Computed values

When a (100) slab of Au1 Bi2 Sr1 (thickness t ≈ 7 Å (ordered-cell indices), Ca substitution at the outermost Sr sites) is calculated with BEEF-vdW, the DOS within ~0.2 eV of EF is 0.596 states/eV per atom.

We ran r2SCAN on neutral V_{Sr} in tetragonal Mg1 O6 Rh1 Sr2 [No. 87] (30 atoms per supercell) (remark: not the ground state) and found that its DOS within ~0.4 eV of EF is 0.363 states/eV per atom, its DOS spin polarization near EF is -45.59 %, its net μ_spin per cell is 11 μ_B and its largest local magnetic moment (spin contribution) is 1.333 μ_B.

When a neutral Ag vacancy (5-fold site) in Ca2Ag3AlSn4 [P-4m2] (30-atom cell, from the pure elements) is calculated with r2SCAN+rVV10, the formation energy E_f is 0.3 eV.

When monoclinic Al2 Ga1 In1 O6(001) surface [No. 15] (10.4 Å thick film) is calculated with PBEsol, the ionization potential (IP) is 7.0 eV.

We ran HSE06 on the (100) surface of Sr2GaNbO6 [I4/m] (8.3 Å film) and found that its calculated E_gap is 4.4 eV. As measured, bulk Sr2GaNbO6 (I4/m) has a band gap of 3.8 eV (powder, diffuse reflectance).

When a neutral Ge-on-Nb antisite (6-fold site) in Nb3Ge2 [P4/mbm] (30-atom cell, Ge-rich) is calculated with HSE06 (remark: doubtful: it includes the strain energy of another functional's geometry), the formation energy E_f is 1.9 eV.

When tetragonal Ca1 La1 Zn1(110) surface [No. 107] (12.7 Å thick film) is calculated with r2SCAN, the DOS within ~0.2 eV of EF is 0.953 states/eV per atom.

We ran PBEsol+DMFT on orthorhombic ordered Ta₀.₅Nb₀.₅Zn₃ [No. 25] and found that its maximum long-time d-shell magnetic moment in the paramagnetic phase is 0.178 μ_B, its instantaneous d-shell moment (maximum over sites) is 1.757 μ_B and its ratio of the quasiparticle effective mass to the band mass is 1.056.

We ran HSE06 on Zr_{Mo} in trigonal Mo1 P1 [No. 156] (1 out of 18) and found that its ΔE_sub is -0.7 eV.

We ran HSE06 on orthorhombic Al1 Pd2(100) surface [No. 62] (10.8 Å thick film) and found that its calculated E_gap is 0.0 eV.

When trigonal Ba1 Ca4 Sr2(112̄0) surface [No. 156] (8.0 Å thick film) is calculated with PBEsol, the WF is 2.6 eV.

When a freestanding sheet of hexagonal Te2 W1 [No. 187] (3-layer slab) is calculated with r2SCAN+rVV10, the E_vac − E_CBM is 3.7 eV.

When Fe_{Cu} in wurtzite-stannite Cu₂CdSiS₄ (1 out of 8) is calculated with M05 (remark: doubtful), the calculated widest gap in the density of states around EF is 1.690 eV. In experiments on undoped Cu2CdSiS4 (wurtz-stannite, Pmn21), the band gap is 2.45 eV (300 K, indirect).

When Be_{Pt} in Cr3Si-type Nb₃Pt (1 out of 8) is calculated with r2SCAN+SOC, the ΔE_sub is 1.6 eV.

When S_{O} (next to 1 Se and 2 V) in triclinic H2 O5 Se1 V1 [No. 2] (1 out of 20) is calculated with LDA (remark: doubtful: it includes the strain energy of another functional's geometry), the ΔE_sub is 3.0 eV.

When rhombohedral O12 U1 Y6 [No. 148] is calculated with HSE06, the calculated widest gap in the density of states around EF is 3.771 eV and the calculated highest occupied to lowest unoccupied eigenvalue gap is 3.771 eV.

We ran r2SCAN on a (11-20) film of PtPdNi2 (about 8 Å thick, with Fe for the outermost Pd) and found that its magnetization M is 0.8 Bohr magnetons per atom.

We ran PBEsol on Zn3TlInSe6 [R3] and found that its formation energy from the elements is -0.5 eV atom⁻¹.

We ran MS1 on Zn substituting for In (next to 4 Po) in AgIn2Po3At [P1] (1 in 8) (remark: doubtful: it includes the strain energy of another functional's geometry) and found that its ΔE_sub is 0.5 eV.

We ran HSE06 on orthorhombic C1 Sc4 Se3 [No. 65] and found that its DOS within ~0.4 eV of EF is 0.267 states/eV per atom, its Voigt–Reuss–Hill shear modulus is 68.27 GPa, its Young's modulus (Voigt–Reuss–Hill average) is 166.7 GPa, its νH is 0.221, its longitudinal wave velocity of the polycrystalline aggregate is 6.261 km/s and its polycrystalline shear wave velocity is 3.749 km/s.

We ran GW (G0W0@r2SCAN) on a neutral Cd interstitial in Mg2CdZn3O6 [Pm] (24-atom cell) (remark: doubtful) and found that its calculated widest gap in the density of states around EF is 1.292 eV.

When monoclinic Al1 Ga1 P1 Sb1 [No. 8] is calculated with PBEsol, the polycrystalline shear wave velocity is 2.909 km/s and the Debye temperature from elastic constants is 333.1 K.

We ran OFR2 on Sn_{Zr} in monoclinic Si2 Zr1 [No. 15] (1 out of 10) and found that its DOS within ~0.4 eV of EF is 0.256 states/eV per atom.

When hexagonal As3 Mg1 Ni6 P1 [No. 187] is calculated with r2SCAN, the DOS within ~0.4 eV of EF is 0.542 states/eV per atom and the MgNi₆As₄–MgNi₆P₄ mixing energy (P6̄m2 endmembers as reference) is -8.387 meV/atom.